First-principles data

Within SevenNet-0 (machine-learned potential), ZnMgSiSe4 [C2/m, monoclinic] (remark: without LO-TO splitting) is found to have a top zone-centre optical mode of 385 1/cm. Within SevenNet-0 (machine-learned potential), Zr3Sr2BaO9 [P-3m1, trigonal] (remark: without LO-TO splitting) is found to have a top zone-centre optical mode of 801 1/cm. Within DFT (LDA), ordered Si0.5Ge0.25Sn0.25 [P-4m2, tetragonal] (-3% uniaxial strain along [001]) (remark: without LO-TO splitting) is found to have a top zone-centre optical mode of 372 1/cm. anatase-type zirconia [I41/amd, tetragonal] was studied in rigid-ion Morse (force field) (remark: without LO-TO splitting), where its top zone-centre optical mode equals 885 1/cm. In experiments on ZrO2 (monoclinic, P21/c), the highest zone-centre phonon is 757 cm⁻¹ (highest Raman-active mode, Raman spectroscopy). HgKSb [P63mc, hexagonal] was studied in DFT-r2SCAN (remark: without LO-TO splitting), where its top zone-centre optical mode equals 131 1/cm. KLaSn2O6 [P4/mmm] was studied in MACE-MPA-0 (machine-learned potential) (remark: without LO-TO splitting), where its top zone-centre optical mode equals 705 1/cm. Within DFT-PBEsol, InCu2ScO4 [P-3m1, trigonal] (remark: without LO-TO splitting) is found to have a top zone-centre optical mode of 731 1/cm. Within PET-OMat-S (machine-learned potential), YAg4In [F-43m] (remark: without LO-TO splitting) is found to have a top zone-centre optical mode of 231 1/cm. NbAlCr2Te6 [R3, rhombohedral] was studied in PET-OMat-S (machine-learned potential) (remark: without LO-TO splitting), where its top zone-centre optical mode equals 251 1/cm. MgNa2F4 [I4/mmm, tetragonal] was studied in DFT-PBEsol (remark: without LO-TO splitting), where its top zone-centre optical mode equals 586 1/cm. A7 antimony (+1% uniaxial strain along [11-20]) was studied in DFT-PBE (remark: without LO-TO splitting), where its top zone-centre optical mode equals 150 1/cm. Experimentally, unstrained Sb (A7 (Sb-I), R-3m) has a highest zone-centre phonon of 149.8 cm⁻¹ (300 K, Raman spectroscopy). Within PET-OMat-S (machine-learned potential), WNb [Cmmm, orthorhombic] (+0.75% uniaxial strain along [010]) (remark: without LO-TO splitting) is found to have a top zone-centre optical mode of 218 1/cm. Within PET-OMat-S (machine-learned potential), Ni2HfCaC2 [P-4m2, tetragonal] (remark: without LO-TO splitting) is found to have a top zone-centre optical mode of 848 1/cm. Within SevenNet-l3i5 (machine-learned potential), Zn6SSe5 [R3, rhombohedral] (remark: without LO-TO splitting) is found to have a top zone-centre optical mode of 266 1/cm. ordered Sn0.5Ge0.5O2 [Cmmm, orthorhombic] (+1% biaxial strain in the (001) plane) was studied in PET-MAD-S 1.6 (machine-learned potential) (remark: without LO-TO splitting), where its top zone-centre optical mode equals 784 1/cm. In2GaPAs2 [Cm] (-2% biaxial strain in the (001) plane) was studied in SevenNet-l3i5 (machine-learned potential) (remark: without LO-TO splitting), where its top zone-centre optical mode equals 340 1/cm. Within rigid-ion Morse (force field), ordered Sr0.5Ca0.5ZrO3 [Imm2, orthorhombic] (remark: without LO-TO splitting) is found to have a top zone-centre optical mode of 928 1/cm. Within GFN1-xTB (tight binding), a 2D form of ordered MoS0.5Se1.5 (+2% uniaxial strain along a shortest lattice vector) (remark: without LO-TO splitting) is found to have a top zone-centre optical mode of 352 1/cm. Within SevenNet-l3i5 (machine-learned potential), NbScSr4O8 [C2/m, monoclinic] (remark: without LO-TO splitting) is found to have a top zone-centre optical mode of 751 1/cm. wurtzite AlSb [P63mc] was studied in BLYP (remark: without LO-TO splitting), where its top zone-centre optical mode equals 298 1/cm. Experiment gives AlSb (F-43m) a highest zone-centre phonon of 319 cm⁻¹ (infrared reststrahlen reflectivity). antifluorite Rb2S [Fm-3m] was studied in PBE+D2 (remark: without LO-TO splitting), where its top zone-centre optical mode equals 170 1/cm. Within DFT-r2SCAN, orthorhombic iron disulfide (remark: without LO-TO splitting) is found to have a top zone-centre optical mode of 457 1/cm. In the lab, it shows a highest zone-centre phonon of 455 cm⁻¹ (Raman scattering). Zr2LaKO6 [P4/mmm, tetragonal] was studied in MACE-MPA-0 (machine-learned potential) (remark: without LO-TO splitting), where its top zone-centre optical mode equals 761 1/cm. ordered Hf0.5Ti0.5NbSi2 [Pm, monoclinic] was studied in PET-OMat-S (machine-learned potential) (remark: without LO-TO splitting), where its top zone-centre optical mode equals 440 1/cm.